Task: estimate the RPBE result for HfZn3 in Fm-3m.
Answer: DOS within ~0.2 eV of E_F 0.293 states/eV per atom and mean Fermi velocity ⟨v_F⟩ 5.385 10⁵ m/s

Task: estimate the PBEsol result for vacancy-ordered double perovskite Cs2WCl6.
Answer: DOS within ~0.2 eV of E_F 1.299 states/eV per atom, Hill shear modulus 6.35 GPa, Young's modulus (Voigt–Reuss–Hill average) 16.25 GPa, elastic stiffness coefficient c11 18.85 GPa, elastic stiffness coefficient c12 9.08 GPa and elastic stiffness coefficient c44 7.56 GPa

Task: estimate the WC result for Ga3Pt in Pm-3n (on the lattice of Ti3Pt).
Answer: DOS within ~0.2 eV of E_F 0.391 states/eV per atom

Q: What does r2SCAN+SOC give for TaMoN2 in P-6m2?
A: The DOS within ~0.2 eV of E_F is 0.361 states/eV per atom.

Q: What does LDA give for NbRuRhAl in P4mm?
A: The DOS within ~0.2 eV of E_F is 0.657 states/eV per atom and the mean Fermi velocity ⟨v_F⟩ is 4.046 10⁵ m/s.

Task: estimate the LDA result for B19 WIr.
Answer: DOS within ~0.2 eV of E_F 0.609 states/eV per atom and mean Fermi velocity ⟨v_F⟩ 5.902 10⁵ m/s

Task: estimate the PBE result for TiMoN in I41md (on the lattice of TiMoC).
Answer: DOS within ~0.2 eV of E_F 0.880 states/eV per atom

Q: What does optB88-vdW give for B1 TaC?
A: The DOS within ~0.2 eV of E_F is 0.317 states/eV per atom and the mean Fermi velocity ⟨v_F⟩ is 9.551 10⁵ m/s.

Q: What does PBE give for hexagonal WC?
A: The DOS within ~0.2 eV of E_F is 0.149 states/eV per atom, the directionally averaged bare plasma frequency is 3.228 eV, the in-plane Drude plasma frequency is 3.249 eV, the Drude plasma frequency for light polarized along c is 3.186 eV, the direction-averaged ρλ is 25.69 10⁻¹⁶ Ω m² and the ρ_0λ within the basal plane is 24.52 10⁻¹⁶ Ω m².

Task: estimate the PW91 result for rock-salt ScAs in Fm-3m.
Answer: DOS within ~0.2 eV of E_F 0.131 states/eV per atom

Q: What does r2SCAN give for hcp Zn (+2.4% uniaxial strain along [11-20])?
A: The DOS within ~0.2 eV of E_F is 0.203 states/eV per atom, the mean Fermi velocity ⟨v_F⟩ is 13.63 10⁵ m/s, the directionally averaged bare plasma frequency is 9.143 eV and the direction-averaged ρλ is 9.281 10⁻¹⁶ Ω m².
Experimentally, unstrained Zn (P63/mmc) has a plasma energy of 10 eV.

Task: estimate the LDA result for face-centered cubic Li (+2.4% biaxial strain in the (110) plane).
Answer: DOS within ~0.2 eV of E_F 0.499 states/eV per atom, mean Fermi velocity ⟨v_F⟩ 7.915 10⁵ m/s, directionally averaged bare plasma frequency 6.526 eV, direction-averaged ρλ 9.678 10⁻¹⁶ Ω m² and average in-plane stress (tensile positive) 0.632 GPa
As measured, unstrained Li (Im-3m) has a plasma energy of 6.4 eV (by fitting optical data).

Task: estimate the r2SCAN result for Ta3W3Al2 in R32.
Answer: DOS within ~0.2 eV of E_F 0.808 states/eV per atom, Hill shear modulus 93.40 GPa, Young's modulus (Voigt–Reuss–Hill average) 245.5 GPa, elastic stiffness coefficient c11 344.5 GPa, elastic stiffness coefficient c12 145.3 GPa and elastic stiffness coefficient c13 165.4 GPa

Task: estimate the optB88-vdW result for rock-salt LaS in Fm-3m (+2% biaxial strain in the (001) plane).
Answer: DOS within ~0.2 eV of E_F 0.515 states/eV per atom, mean Fermi velocity ⟨v_F⟩ 7.937 10⁵ m/s, strain energy E_s 13.50 meV atom⁻¹ and average in-plane stress (tensile positive) 3.941 GPa

Task: estimate the PW91 result for L12 LuAl3 in Pm-3m.
Answer: DOS within ~0.2 eV of E_F 0.326 states/eV per atom and mean Fermi velocity ⟨v_F⟩ 7.423 10⁵ m/s

Q: What does LDA give for V3Co in Pm-3n (remark: doubtful)?
A: The DOS within ~0.2 eV of E_F is 0.779 states/eV per atom.

Task: estimate the r2SCAN result for BaAu2 in P6/mmm (-1% biaxial strain in the (10-10) plane).
Answer: DOS within ~0.2 eV of E_F 0.317 states/eV per atom, mean Fermi velocity ⟨v_F⟩ 6.302 10⁵ m/s, directionally averaged bare plasma frequency 4.156 eV, direction-averaged ρλ 24.71 10⁻¹⁶ Ω m², strain energy E_s 1.029 meV atom⁻¹ and average in-plane stress (tensile positive) -0.591 GPa

Q: What does r2SCAN give for D022 VAl3 in I4/mmm (+4.5% uniaxial strain along [110], other dimensions held) (remark: doubtful)?
A: The DOS within ~0.2 eV of E_F is 0.170 states/eV per atom.

Q: What does AM05 give for WRu2Al in Fm-3m (on the lattice of NbRu2Al)?
A: The DOS within ~0.2 eV of E_F is 1.189 states/eV per atom and the mean Fermi velocity ⟨v_F⟩ is 2.347 10⁵ m/s.

Task: estimate the PBEsol result for TiMo2 in P-3m1.
Answer: DOS within ~0.2 eV of E_F 1.023 states/eV per atom, mean Fermi velocity ⟨v_F⟩ 3.995 10⁵ m/s, Hill shear modulus 72.50 GPa, Young's modulus (Voigt–Reuss–Hill average) 195.6 GPa, elastic stiffness coefficient c11 313.1 GPa and elastic stiffness coefficient c12 162.3 GPa

Task: estimate the LDA result for Pb in Fm-3m (at 4 GPa).
Answer: DOS within ~0.2 eV of E_F 0.466 states/eV per atom and mean Fermi velocity ⟨v_F⟩ 14.95 10⁵ m/s

Task: estimate the PBEsol result for Y2C in R-3m (+1.5% biaxial strain in the (0001) plane).
Answer: DOS within ~0.2 eV of E_F 0.968 states/eV per atom, mean Fermi velocity ⟨v_F⟩ 2.101 10⁵ m/s, Drude plasma frequency for light polarized along c 1.627 eV, direction-averaged ρλ 18.59 10⁻¹⁶ Ω m², ρ_0λ within the basal plane 14.81 10⁻¹⁶ Ω m² and ρλ figure of merit for c-axis transport 38.05 10⁻¹⁶ Ω m²

Q: What does optB88-vdW give for Laves phase KBi2 (remark: doubtful)?
A: The DOS within ~0.2 eV of E_F is 0.316 states/eV per atom.

Q: What does PBEsol give for RuAl in Pm-3m (on the lattice of CoAl)?
A: The DOS within ~0.2 eV of E_F is 0.617 states/eV per atom and the mean Fermi velocity ⟨v_F⟩ is 6.851 10⁵ m/s.